r²SCAN predicts that Sc6S5 (C2/m) has a formation enthalpy of -1.93 eV per atom.
r²SCAN gives L12 TiAl₃ a formation enthalpy of -0.41 eV per atom. In the lab, TiAl3 (I4/mmm) shows a formation enthalpy of -34 kcal/mol.
r2SCAN+rVV10 predicts that rhombohedral BiSb₃ (R3̄m, no. 166) has a formation enthalpy of 0.01 eV per atom.
r²SCAN gives rhombohedral Gd₁₅LuBi₁₆O₄₈ (R3, no. 146) a formation enthalpy of -2.46 eV per atom.
r²SCAN predicts that hexagonal YHf₃N₄ (P6₃/mmc, no. 194) has a formation enthalpy of -1.93 eV per atom.
r²SCAN gives rhombohedral TiVI₆ (R3, no. 146) a formation enthalpy of -0.86 eV per atom.
r²SCAN predicts that orthorhombic Mn₃Ir₅ (Cmmm, no. 65) has a formation enthalpy of -0.33 eV per atom.
r²SCAN gives hexagonal Cr₄₇MnC₄₈ (P6̄2m, no. 189) a formation enthalpy of 0.09 eV per atom.
r²SCAN predicts that RuCuZn2 (Fm-3m) has a formation enthalpy of -0.05 eV per atom.
PBEsol predicts that orthorhombic Y₅Ge₄ (Pnma, no. 62) has a formation enthalpy of -0.95 eV per atom.
r²SCAN predicts that tetragonal Nb₅S₄ (I4/m, no. 87) has a formation enthalpy of -1.02 eV per atom.
r²SCAN gives triclinic Ba₂₄CrZr₅O₃₆ (P1̄, no. 2) a formation enthalpy of -3.03 eV per atom.
r²SCAN gives tetragonal Cs₂CaI₄ (I4/mmm, no. 139) a formation enthalpy of -1.83 eV per atom.
r²SCAN predicts that NiAs-type TiSb has a formation enthalpy of -0.56 eV per atom. Experiment gives it a formation enthalpy of -126.6 kJ/mol (powder, 298 K, high-temperature direct synthesis calorimetry).
r²SCAN predicts that trigonal Ca₄V₂O₉ (P3̄c1, no. 165) has a formation enthalpy of -2.98 eV per atom.
r²SCAN predicts that rhombohedral Ti₂Ta₄Al₇ (R3̄m, no. 166) has a formation enthalpy of -0.35 eV per atom.